DFT results

compound, symmetry, system, method, remark, result, observed
ordered Cd0.5Hg0.5Te, "P3m1, #156", -, PBEsol, -, lattice constant a 4.592 Å; lattice constant c 7.525 Å; density 6.865 g/cm³; mean distance to the nearest neighbour 2.813 Å, -
Hf1 N6 Ti2 Zr3, "Cm, #8", -, r²SCAN, -, density of states within about 0.4 eV of the Fermi level 0.377 states/eV per atom, -
Al1 As5 Ga5 P1, "P3m1, #156", -, PBE, -, mean electron effective mass 0.04 electron masses, -
Co9 Mo1 Ta1 Ti1, "P4mm, #99", -, SevenNet-0 (machine-learned potential), -, volume 12 Å³ per atom, -
Mn3 Sn1, "P6_3/mmc, #194", FM spin arrangement, AM05, -, density of states within about 0.2 eV of the Fermi level 1.199 states/eV per atom; spin polarisation near the Fermi level 31.84 %; largest spin moment on one atom 1.617 μB, "Mn3 Sn1 (P63/mmc): ordered moment = 3 μB (for Mn, by neutron diffraction)"
C1 N2 Nb1 Ta2, "Cm, #8", "Cm ordering, 67% unlike pairs", PET-OMat-S (machine-learned potential), -, shear modulus (Hill average) 159.1 GPa; Young's modulus (Hill average) 402.5 GPa; highest zone-centre vibration of the computed cell 722.7 cm⁻¹; energy relative to the Pm order 4.650 meV/atom, -
Ni3 Ru5, "Im-3m, #229", -, WC, -, net magnetic moment 0.1 μB per atom, -
Ba1 Ca1 O6 Zr2, "P4/mmm, #123", -, PBE, -, formation energy -3.2 eV per atom, -
Cd3 Cu2 Mg1 O6, "P3m1, #156", under biaxial strain of -0.8% in the (0001) plane, PET-OMat-S (machine-learned potential), -, "energy relative to the unstrained cell 0.720 meV/atom; mean in-plane stress, positive in tension -1.037 GPa", -
In1 N7 Sc6, "Immm, #71", -, PBE, -, calculated band gap 0.4 eV, -
chalcopyrite CuInSe2, I-42d, -, HSEsol, -, calculated band gap 0.7 eV, band gap = 1.04 eV (chalcopyrite)
CuAu-I ordered In0.5Ga0.5As, "P-4m2, #115", -, MACE-MPA-0 (machine-learned potential), -, formation energy -0.3 eV per atom, -
Hf1 O5 W1, "Pmn2_1, #31", under 5 GPa, PBE0@PBE, -, calculated smallest direct gap 3.166 eV, -
C1 N5 Nb3 V3, "Cm, #8", -, PET-OMAD-S (machine-learned potential), -, shear modulus (Hill average) 170.9 GPa; Young's modulus (Hill average) 432.3 GPa; Poisson's ratio (Hill average) 0.265; longitudinal speed of sound in a polycrystal 8.453 km/s; transverse speed of sound in a polycrystal 4.781 km/s; elastic Debye temperature 747.3 K, -
HfO2, P42/nmc, -1% biaxial strain in the (001) plane, PW91, -, "energy relative to the unstrained cell 4.030 meV/atom; mean in-plane stress, positive in tension -5.852 GPa", -
PbMg3S2Se2, Cmmm, -, PBEsol, without LO-TO splitting, highest zone-center phonon frequency 289 cm⁻¹, -